## NiAs-type CrTe (P63/mmc), spins alternating (0001) planes
GGA-PBE results
volume: 22 Å³ per atom
measured: CrTe (P63/mmc): volume = 21.31 Å³/atom (diffraction)

## Cd7 Sn1 (P4/mmm), +3% shear strain between [001] and [100]
r²SCAN results
average nearest-neighbour interatomic distance: 3.103 Å
shortest Sn–X distance (X in the first shell): 3.162 Å
d_max from Sn to its first coordination shell: 3.304 Å

## PtPd2NiGe4 (Pm), -2.25% biaxial strain in the (001) plane
GGA-PBE results
lattice constant a: 5.590 Å
cell length b: 3.552 Å
unit-cell parameter c: 6.336 Å
mass density: 9.995 g/cm³
average nearest-neighbour interatomic distance: 2.460 Å
shortest Ni–X distance (X in the first shell): 2.434 Å

## Ga3 P2 Sb1 (P3m1)
r²SCAN results
volume: 23 Å³ per atom